First-principles data

Measurements on YTaO4 (C2/c) find a band gap of 5.0 eV (transmittance). At the revTPSS level, M'-type yttrium tantalate shows a calculated direct gap E_g^dir of 4.54 eV.

According to revPBE+D3, CePt2 (space group Fd-3m) has a mean atomic volume of 18.6 A^3/atom.

In experiments on CoSe2 (Pa-3), a = 5.85 Å (C2 (pyrite type)). According to BLYP, cubic cobalt diselenide has an a-axis lattice constant of 6.025 angstrom.

At the SCAN level, Cr2AlC MAX phase (space group P63/mmc) shows a mean atomic volume of 11.2 A^3/atom.